First-principles data

Cd2SPo (space group I-42d, tetragonal), (110)-oriented surface, 4.4 Å film / HSEsol / calculated band-gap energy 2.6 eV
PbCsCl2Br (space group Cmmm, orthorhombic), Tl_Pb defect, 1 in 6 / PBEsol+D3(BJ) / calculated largest eigenvalue gap in the neighborhood of the Fermi level 1.558 eV / calculated HOMO-LUMO energy gap ΔEHL 0.000 eV [experiment: undoped PbCsCl2Br (alloy, Pnma): band gap 2.88 eV]
NbLi2O3 (space group C2/m, monoclinic) / DFT-PBEsol / cell volume per atom 9 A^3/atom
NbTe2 (space group P-6m2), sheet, 3 layers / DFT (LDA) / calculated band-gap energy 0.0 eV [experiment: bulk NbTe2 (phase not stated): band gap 0 eV (metallic, no gap)]
InPd2Hf, (110) thin film, about 10 Å thick, with Sn for the outermost In / mTASK / workfunction 3.7 eV
Ni4Pt4PdCo4 (space group I4/m, tetragonal) / DFT-PBEsol / D_calc 14.06 g/cm³ / mean NN distance 2.501 Å / a-axis lattice constant 9.381 Å / unit-cell edge length c 3.642 Å / average bond length from Pt to its 12 closest atoms 2.617 Å / average bond length from Pd to its 12 closest atoms 2.672 Å
Ga2AgSc2 (space group C2/m, monoclinic), Zr_Sc defect (next to 4 Ag and 6 Ga), 1 in 12 / DFT-PBEsol / DOS near EF (about ±0.4 eV) 0.674 states/eV per atom
SnCo2Fe3MnSi (space group P-4m2, tetragonal) / HSE03 / net magnetic moment μ 1.6 μB per atom
SnTaSe2 (space group P6_3/mmc, hexagonal) / DFT-PBEsol (remark: doubtful) / DOS near EF (about ±0.4 eV) 0.382 states/eV per atom
HfSn2F8, Pb_Sn defect in a sheet, 1 in 8 / BLYP (remark: doubtful) / electron affinity χ 1.4 eV
RhPd3Y2Ge4 (space group P-4m2, tetragonal) / DFT (r2SCAN) / a-axis lattice constant 4.082 Å / unit-cell edge length c 10.80 Å
AgAuPdY (space group I-4m2, tetragonal), Y_Ag⁰ defect, 32-atom cell, from the pure elements / r²SCAN+SOC (remark: doubtful: it includes the strain energy of another functional's geometry) / defect formation enthalpy ΔHf 0.4 eV
PdScMg2 (space group F-43m, cubic), (110)-oriented surface, 7.1 Å film / DFT-PBEsol / DOS near EF (about ±0.2 eV) 0.890 states/eV per atom
Ta2PtAl3 (space group R-3m), neutral Ta vacancy, 24-atom cell, from the pure elements / hybrid DFT (HSE06) (remark: doubtful: it includes the strain energy of another functional's geometry) / defect formation enthalpy ΔHf 3.7 eV
AlMn3V2 (space group P4/mmm, tetragonal) / DFT (r2SCAN) (remark: doubtful) / net magnetic moment μ 0.7 μB per atom
Mg2BaLi2Si2 (space group R-3m, rhombohedral), Cd_Li defect, 1 in 14 / r²SCAN+SOC / substitution energy E_sub 0.5 eV